Q: What does EAM (force field) give for intermetallic Cu₂AgAu (P2/m) (lattice parameters set to Pd₂AgAu values)?
A: The lowest optical phonon at the zone centre (negative if imaginary) is 49.62 cm⁻¹.

Q: What does HISS give for the zirconium hafnium carbide ZrHf₂C₂ (Immm)?
A: The density of states within about 0.2 eV of the Fermi level is 0.368 states/eV per atom.

Q: What does RS-DDH give for Ba₄Ge₂SeS₇ (P1)?
A: The theoretical smallest direct gap is 3.749 eV.

Task: estimate the DFT-HSE06 result for ZnIn2SeS3 (Cm).
Answer: theoretical smallest direct gap 2.245 eV

Q: What does DFT-r2SCAN give for SnCu₂BeSe₃S (P1)?
A: The hole mass (harmonic mean over directions) is 0.357 m_e, the highest zone-centre vibration of the computed cell is 490.9 cm⁻¹ and the energy of mixing from BeCu2SnSe4 and BeCu2SnS4 in the I-4 structure is 3.262 meV/atom.

Q: What does DFT-PBEsol give for Zn₃Se₂Te (Pmm2)?
A: The density is 5.524 g/cm³, the mean distance to the nearest neighbour is 2.476 Å, the lattice constant a is 4.092 Å, the lattice constant b is 12.28 Å, the lattice constant c is 5.761 Å and the mean distance from the Zn site to its 4 nearest neighbours is 2.505 Å.

Q: What does DFT-PBEsol give for HgMg2SSe2 (P3m1)?
A: The mean electron mass is 0.09 electron masses.

As measured, K2PdCl4 (P4/mmm) has an optical gap of 1.83 eV (single crystal, 8 K, optical absorption).
Task: estimate the optB88-vdW result for potassium tetrachloropalladate(II) (P4/mmm).
Answer: theoretical smallest direct gap 1.500 eV

Task: estimate the DFT-PBEsol result for Mg₄SSe₂Te (R3m).
Answer: hole mass (harmonic mean over directions) 0.471 m_e, shear modulus (Hill average) 14.45 GPa, Young's modulus (Hill average) 39.20 GPa, elastic constant C11 70.10 GPa and elastic constant C12 35.21 GPa

Task: estimate the HSE12s result for NaLiTe (F-43m).
Answer: theoretical smallest direct gap 3.302 eV

Task: estimate the B3LYP result for Be₃HgS₃Se (R3m).
Answer: theoretical smallest direct gap 2.521 eV, shear modulus (Hill average) 43.01 GPa, Young's modulus (Hill average) 107.7 GPa, elastic constant C11 121.0 GPa, elastic constant C12 39.46 GPa and elastic constant C13 39.05 GPa

Task: estimate the PET-OMAD-S (machine-learned potential) result for Sc3Cu2In (P4/mmm).
Answer: highest zone-centre vibration of the computed cell 235.4 cm⁻¹

Task: estimate the PET-OMAD-S (machine-learned potential) result for ordered ScSi₀.₅Ge₀.₅ (Amm2) (+1.12% [010]/[001] shear strain).
Answer: energy relative to the unstrained cell 0.379 meV/atom and shear stress 0.601 GPa

Q: What does DFT-PBEsol give for MgCa₂AsSb (Cmc2₁) (pressure: 2 GPa) (remark: without LO-TO splitting)?
A: The top optical phonon is 295 cm⁻¹.

Task: estimate the DFT-PBEsol result for Ga₄As₂PSb (I4̄) (remark: without LO-TO splitting).
Answer: top optical phonon 334 cm⁻¹

Task: estimate the r2SCAN+D3(BJ)-ATM result for GaIn₃SbAs₃ (R3m).
Answer: volume 28.2 Å³ per atom